DFT results

| Formula | Space group | Case | Functional | Result | lab value |
|---|---|---|---|---|---|
| LiCNS | P6$_3$mc, #186 | - | PBEsol | lattice parameter a 4.167 Å; unit cell dimension c 10.81 Å | - |
| InGa$_2$AlSb$_4$ (indium gallium aluminum antimonide) | R3m, #160 | - | r2SCAN | lattice parameter a 4.420 Å; unit cell dimension c 43.34 Å; ρ 5.220 g/cm³; mean nearest-neighbour distance 2.679 Å; minimum interatomic distance 2.650 Å | - |
| PdTeSe | P3m1, #156 | - | PBEsol | lattice parameter a 3.906 Å; unit cell dimension c 4.866 Å | - |
| Ag2Au | C2/c | - | r2SCAN | lattice parameter a 5.024 Å; b-axis length 8.727 Å; unit cell dimension c 5.036 Å; ρ 13.16 g/cm³; mean nearest-neighbour distance 2.901 Å; angle between the a and c axes of the conventional cell 109.4 degrees | - |
| NbAs | I41md | W substituting for Nb, 1 in 18 | PBEsol | lattice parameter a 3.435 Å; unit cell dimension c 11.58 Å; mean dopant–neighbour distance over the 6 closest atoms 2.582 Å; ΔV/V (per-atom volumes) -0.478 % | - |
| HfTiSi$_2$ (hafnium titanium silicide) | P2$_1$/m, #11 | Hf-site W, W doping level: 12.5% | PBEsol | lattice parameter a 5.075 Å; b-axis length 3.678 Å; unit cell dimension c 6.621 Å; mean dopant–neighbour distance over the 7 closest atoms 2.633 Å; ΔV/V (per-atom volumes) -1.411 % | - |
| ilmenite MgSnO$_3$ | - | Sn-site Si, on 1 of 8 sublattice sites | PBEsol | lattice parameter a 5.221 Å; unit cell dimension c 14.05 Å; mean dopant–neighbour distance over the 6 closest atoms 1.845 Å; ΔV/V (per-atom volumes) -2.562 % | - |
| CdBe$_3$SSe$_3$ | R3m, #160 | - | PBEsol | lattice parameter a 7.498 Å; unit cell dimension c 9.251 Å | - |
| alpha-Ga | - | substitutional Ge atom, on 1 of 32 sublattice sites | PBEsol | lattice parameter a 4.607 Å; b-axis length 7.592 Å; unit cell dimension c 4.452 Å; mean dopant–neighbour distance over the 7 closest atoms 2.701 Å; ΔV/V (per-atom volumes) 0.287 % | - |
| ZrTiS$_2$Se$_2$ | P3m1, #156 | Se-site As (next to 3 Zr), 25% As-doped, under -3% (0001) epitaxial strain | PBE+D3(BJ) | lattice parameter a 3.456 Å; unit cell dimension c 11.66 Å; mean dopant–neighbour distance over the 3 closest atoms 2.785 Å; ΔV/V (per-atom volumes) -0.875 % | - |
| 2H-VS2 | P63/mmc | - | PBE+D3(BJ) | lattice parameter a 3.143 Å; unit cell dimension c 11.58 Å; ρ 3.858 g/cm³; mean nearest-neighbour distance 2.345 Å; avg. interlayer spacing 5.788 Å | - |
| GeO$_2$ | I4$_1$/amd, #141 | Ge-site Ga, on 1 of 10 sublattice sites | PBEsol | lattice parameter a 3.735 Å; unit cell dimension c 9.105 Å; mean dopant–neighbour distance over the 6 closest atoms 1.955 Å; ΔV/V (per-atom volumes) 0.685 % | - |
| CoNiSi4 | P4/mmm | Ag substituting for Ni, 1 in 4 | PBE | lattice parameter a 3.854 Å; unit cell dimension c 5.472 Å; mean dopant–neighbour distance over the 8 closest atoms 2.509 Å; ΔV/V (per-atom volumes) 4.270 % | - |
| Al$_2$O$_3$ (aluminum oxide) | R3m, #160 | - | PBEsol | lattice parameter a 3.017 Å; unit cell dimension c 17.32 Å; ρ 3.720 g/cm³; mean nearest-neighbour distance 1.868 Å; avg. distance from Al to its 5 NNs 1.901 Å | Al2O3 (phase not stated): density 3.98 g/cm³ (single crystal, whisker) |
| GeSi$_5$ | I$\bar{4}$m2, #119 | - | PBE | lattice parameter a 3.904 Å; unit cell dimension c 16.55 Å; ρ 2.806 g/cm³; mean nearest-neighbour distance 2.383 Å; shortest distance between non-H atoms 2.375 Å | - |
| Ta$_3$SbO$_{10}$ | Pm, #6 | Ta-site Ti (site 3 of 3), on 1 of 6 sublattice sites | PBEsol | lattice parameter a 5.438 Å; b-axis length 3.562 Å; unit cell dimension c 12.28 Å; mean dopant–neighbour distance over the 5 closest atoms 1.882 Å; ΔV/V (per-atom volumes) 2.462 % | - |
| TaVN$_2$ (tantalum vanadium nitride) | Cm, #8 | N-site C (site 2 of 6), C doping level: 16.7% | r2SCAN | lattice parameter a 10.18 Å; b-axis length 5.631 Å; unit cell dimension c 5.094 Å; mean dopant–neighbour distance over the 5 closest atoms 2.086 Å; ΔV/V (per-atom volumes) 0.800 % | - |
| HfTiCl$_8$ (hafnium titanium chloride) | P2, #3 | - | PBE+D3(BJ) | lattice parameter a 6.050 Å; b-axis length 7.278 Å; unit cell dimension c 6.198 Å; ρ 3.266 g/cm³; mean nearest-neighbour distance 2.322 Å; angle between the a and c axes of the conventional cell 108.2 degrees | - |
| InAlAsSb | R3m, #160 | As-site Si, Si doping level: 25% | r2SCAN | lattice parameter a 3.941 Å; unit cell dimension c 20.57 Å; mean dopant–neighbour distance over the 6 closest atoms 2.724 Å; ΔV/V (per-atom volumes) -0.686 % | - |
| intermetallic CoPd | Fd$\bar{3}$m, #227 | - | PBE | lattice parameter a 7.544 Å; ρ 10.23 g/cm³; mean nearest-neighbour distance 2.667 Å; minimum interatomic distance 2.667 Å | - |
| BeS2 | Cccm | under +4.5% of biaxial strain in the (001) plane | PBEsol | lattice parameter a 5.630 Å; b-axis length 7.823 Å | - |
| geikielite (MgTiO3) | R-3 | Al substituting for Mg, 1 in 8 | PBEsol | lattice parameter a 5.036 Å; unit cell dimension c 13.77 Å; mean dopant–neighbour distance over the 6 closest atoms 1.954 Å; ΔV/V (per-atom volumes) -1.168 % | - |
| Hf$_2$GaSb$_3$ (hafnium gallium antimonide) | P$\bar{4}$m2, #115 | - | PBEsol | lattice parameter a 3.878 Å; unit cell dimension c 8.588 Å | a = 3.898, c = 8.627 Å (X-ray powder diffraction) |
| KMgSb | P63mc | - | PBEsol | lattice parameter a 4.803 Å; unit cell dimension c 11.65 Å | - |